Q: What does rigid-ion Morse (force field) give for TiFe₂BaO₆ [R3, #146] (under uniaxial strain of +2% in the [0001] direction)?
A: The mean atomic volume is 12.0 A^3/atom.

As measured, CuSe (α, P63/mmc) has a formation enthalpy of -39.5 kJ/mol (298.15 K, direct synthesis calorimetry).
Task: estimate the PBE+D3(BJ) result for CuSe [P63/mmc] (started as NiAs type).
Answer: ΔE_f -0.06 eV atom⁻¹

Task: estimate the PBE result for Cr₂Ti₄HfN₇ [R3m, #160].
Answer: density of states within about 0.4 eV of the Fermi energy 0.440 states/eV per atom and spin polarization near the Fermi level 8.34 %

Task: estimate the PET-OMat-S (machine-learned potential) result for In2Ga3BSb6 [Pmm2].
Answer: softest optical mode frequency at q = 0 (negative if unstable) 34.83 cm-1

Q: What does PBEsol give for In₂Al₃YN₆ [P3m1, #156]?
A: The m_h* (harmonic average over directions) is 0.634 mₑ.

As measured, unstrained SnS2 (P-3m1) has an electronic permittivity of 5.7 (along c, infrared reflectivity).
Q: What does PBE+D3(BJ) give for 2H-SnS₂ [P3̄m1, #164] (under biaxial strain of -3.6% in the (0001) plane)?
A: The softest optical mode frequency at q = 0 (negative if unstable) is 205.8 cm-1 and the average high-frequency dielectric constant is 7.754.

Task: estimate the PBE result for ZnIn2SiO6 [R-3] (+3% biaxial strain in the (0001) plane, other dimensions held) (remark: doubtful).
Answer: m_h* (harmonic average over directions) 2.148 mₑ

Measurements on Y2O3 (cubic, Ia-3) find a band gap of 5.6 eV.
Q: What does GW (G0W0@PBE) give for Y₂O₃ [P6/mmm, #191] (P321 before optimization)?
A: The theoretical bandgap energy is 3.45 eV.

Q: What does PBEsol give for SnZrSSe₃ [P3m1, #156] ((0001)-plane biaxial strain: +2.4%, cell clamped out of plane)?
A: The m_h* (harmonic average over directions) is 0.662 mₑ.

Q: What does PBEsol give for CoFeB [Ima2, #46]?
A: The mean atomic volume is 8.5 A^3/atom.

Q: What does PBEsol give for MgZnSc4O8 [F-43m]?
A: The softest optical mode frequency at q = 0 (negative if unstable) is 117.9 cm-1 and the average high-frequency dielectric constant is 4.281.

Measurements on PtCs2F6 (P-3m1) find a refractive index of 1.568 (powder, at 589 nm, in the basal plane, grain immersion in white light).
Q: What does PBE give for PtCs₂F₆ [P3̄m1, #164]?
A: The softest optical mode frequency at q = 0 (negative if unstable) is 40.35 cm-1, the average high-frequency dielectric constant is 2.398, the isotropically averaged refractive index n(λ → ∞) is 1.549 and the birefringence (n_e − n_o) is -0.041.

Task: estimate the PET-MAD-S 1.6 (machine-learned potential) result for CdGeCS [Pmm2, #25] (remark: without LO-TO splitting).
Answer: highest optical phonon frequency at Γ 709 cm-1

Measurements on ZnTe (F-43m) find a density of 5.72 g/cm³.
Q: What does PBE give for B1 ZnTe?
A: The density ρ is 6.723 g/cm3, the mean nearest-neighbour distance is 2.878 Å, the unit-cell parameter a is 5.755 Å and the average distance from the Zn site to its 6 nearest neighbors is 2.878 Å.

Q: What does MACE-MPA-0 (machine-learned potential) give for HfO2 [P42/nmc] (+1.6% uniaxial strain along [100])?
A: The energy relative to the unstrained structure is 1.588 meV atom⁻¹ and the uniaxial stress σ (positive in tension) is 2.788 GPa.

Task: estimate the PBE result for CdHg5Te6 [C2] (+3% biaxial strain in the (001) plane).
Answer: mean atomic volume 35.2 A^3/atom

Q: What does SCAN give for SnBaN₃ [Imma, #74] (with the lattice vectors of BaSnO₃)?
A: The density of states within about 0.4 eV of the Fermi energy is 0.934 states/eV per atom.

Task: estimate the PET-OMat-S (machine-learned potential) result for MnTiCaSrO₆ [Pmmm, #47] (under biaxial strain of -0.75% in the (001) plane).
Answer: mean atomic volume 11.5 A^3/atom

Task: estimate the r2SCAN result for FeLiNa₂F₆ [P2₁/c, #14].
Answer: magnetic moment per atom 0.50 μB per atom

Q: What does PBEsol give for a 2D sheet of ordered NbSe₀.₅Te₁.₅?
A: The density of states within about 0.2 eV of the Fermi energy is 0.909 states/eV per atom.

Task: estimate the LDA result for VMoS₃Te [P3m1, #156] (under biaxial strain of -1.2% in the (0001) plane).
Answer: max. atomic spin moment m_s 0.000 μB

Experimentally, WO2 (δ, P21/c) has a density of 10.82 g/cm³ (theoretical (X-ray) density).
Q: What does PBE give for rutile-type WO₂?
A: The density ρ is 10.62 g/cm3, the mean nearest-neighbour distance is 1.981 Å, the unit-cell parameter a is 4.994 Å, the c lattice constant is 2.705 Å and the average distance from the W site to its 6 nearest neighbors is 2.032 Å.

Q: What does PET-OMat-S (machine-learned potential) give for MnSr₂S₄ [I4/mmm, #139]?
A: The Hill-averaged shear modulus G_H is 20.74 GPa, the Hill-averaged Young's modulus is 55.13 GPa, the C11 is 83.98 GPa, the C12 is 31.56 GPa, the C13 is 38.29 GPa and the C33 is 103.4 GPa.

Q: What does PBE give for In3ScAl2N6 [P31m] (-2.4% uniaxial strain along [11-20], other dimensions held)?
A: The mean nearest-neighbour distance is 1.985 Å, the shortest N nearest-neighbour distance is 1.881 Å and the distance from nitrogen to the furthest atom in its first coordination sphere is 2.188 Å.